Computed values

DFT (r2SCAN) predicts that Zn2Ga3AlO8 (R-3m) (+3% biaxial strain in the (0001) plane) (remark: without LO-TO splitting) has a highest Γ-point phonon frequency of 688 1/cm.
DFT (r2SCAN) gives triclinic Li₂TaNb₅O₁₆ (lithium tantalum niobium oxide) (#1) a mean high-frequency relative permittivity of 5.134 and a long-wavelength index of refraction (isotropic average) of 2.266.
Measurements on TaS2 (2H, P63/mmc) find a highest zone-centre phonon of 404 cm⁻¹ (single crystal, 300 K, Raman spectroscopy). LDA+SOC gives 1T-tantalum(IV) sulfide (remark: without LO-TO splitting) a highest Γ-point phonon frequency of 378 1/cm.
DFT (r2SCAN) predicts that trigonal Ir-Ag-Cu-Al compound IrAg₂CuAl₄ (#156) (+1.6% uniaxial deformation along [112̄0], cell otherwise fixed) has a near-Fermi-level density of states (DOS, window half-width ≈ 0.2 eV) of 0.229 states/eV per atom, an E(ε) − E(0) of 2.645 meV/atom and an applied uniaxial stress (σ > 0 for tension) of 3.207 GPa.
WC predicts that cubic Hf-Ni-Cu compound HfNi₄Cu (#216) has a near-Fermi-level density of states (DOS, window half-width ≈ 0.2 eV) of 0.645 states/eV per atom.
hybrid DFT (HSE06) gives orthorhombic YScIn₂N₄ (yttrium scandium indium nitride) (#65) a calculated smallest direct gap of 1.048 eV.
r²SCAN+SOC predicts that tetragonal Nb-W-Ir compound NbW₂Ir₃ (#123) has a near-Fermi-level density of states (DOS, window half-width ≈ 0.2 eV) of 0.582 states/eV per atom.
DFT (PBEsol) gives rhombohedral LiYS₂ (lithium yttrium sulfide) (#160) an atomic volume of 20.6 A^3/atom.